* monoclinic AgCdGaTe$_{2}$Se (No. 9): PBEsol volume per atom 29.3 Å³ per atom
* orthorhombic Re$_{3}$Fe$_{3}$Ga$_{2}$ (No. 47): r2SCAN volume per atom 13.5 Å³ per atom
* hexagonal Zr$_{2}$NiP$_{2}$ (No. 194): r2SCAN+rVV10 volume per atom 15.9 Å³ per atom
* monoclinic iron thiochromite (No. 12): r2SCAN volume per atom 13.6 Å³ per atom [experiment: FeCr2S4 (Fd-3m): volume 17.83 Å³/atom (diffraction)]
* tetragonal Ti$_{2}$PtGe$_{2}$ (No. 127): PET-MAD-S 1.6 (machine-learned potential) volume per atom 15.9 Å³ per atom
* orthorhombic Mg$_{2}$NbSb$_{3}$ (No. 63): r2SCAN volume per atom 24.6 Å³ per atom
* orthorhombic hafnium(IV) selenide (No. 29): r2SCAN volume per atom 22.8 Å³ per atom
* orthorhombic TlGaO$_{2}$ (No. 46): r2SCAN volume per atom 15.7 Å³ per atom
* tetragonal CaMgAgGaSe$_{4}$ (No. 82): SOGGA volume per atom 26.8 Å³ per atom
* GeTe2 (P41212): PET-MAD-S 1.6+D3(BJ) (machine-learned potential) volume per atom 33.0 Å³ per atom
* Ge3SiC2 (P1): r2SCAN volume per atom 14.8 Å³ per atom
* tetragonal Ta$_{8}$Nb (No. 139): MACE-MPA-0 (machine-learned potential) volume per atom 18.3 Å³ per atom
* monoclinic germanium carbide (No. 10): vdW-DF3-opt1 volume per atom 15.9 Å³ per atom
* monoclinic Pt$_{3}$S$_{4}$Te$_{2}$ (No. 12): PBEsol volume per atom 20.4 Å³ per atom
* triclinic Ga$_{2}$PAs (No. 2): PET-OMat-S (machine-learned potential) volume per atom 18.5 Å³ per atom
* hexagonal Sr$_{5}$Ca (No. 189): PET-OMAD-S (machine-learned potential) volume per atom 50.0 Å³ per atom